Calculated properties

With LAK, we obtain for MnFe2In in Fm-3m (remark: not the ground state) a magnetic moment of 2.33 μ_B/atom.
Calculations on CsRbAu2Br2F4 in Cm with r2SCAN (remark: doubtful: it relaxed to a cell whose proportions differ from the given one's by over 8%) yield a lowest Γ-point phonon frequency excluding acoustic modes (imaginary reported as negative) of 24.77 1/cm, a one-third of the trace of the high-frequency dielectric tensor of 2.684 and a zero-frequency electronic refractive index (directional average) of 1.638.
With RPA@r2SCAN, we obtain for NaK2F3 in I4/mmm a ΔEf of -2.89 eV per atom.
With PBEsol, we obtain for Ca3Se2Te in P-3m1 a c13 of 31.87 GPa, a c33 of 79.44 GPa, a c44 of 38.59 GPa, a νH of 0.232, a longitudinal sound speed in the polycrystalline material of 4.648 km s⁻¹ and an isotropic aggregate VS of 2.746 km s⁻¹.
Experimentally, Mg2PN3 (Cmc21) has a volume of 10.87 Å³/atom (diffraction). Calculations on Mg2PN3 in Cmc2_1 with SCAN+rVV10 yield an atomic volume of 10.6 Å3/atom.
With LDA, we obtain for HfTaCd in P4/nmm a D(E) averaged from about 0.2 eV below to about 0.2 eV above EF of 0.666 states/eV per atom.
With PBEsol, we obtain for InGaAl2SbAs3 in Cm a longitudinal sound speed in the polycrystalline material of 4.683 km s⁻¹, an isotropic aggregate VS of 2.620 km s⁻¹ and a Debye temperature ΘD from the average sound velocity of 294.8 K.
Calculations on TaNbSiC3 in P3m1 with PBEsol yield a ΔEf of 0.08 eV per atom.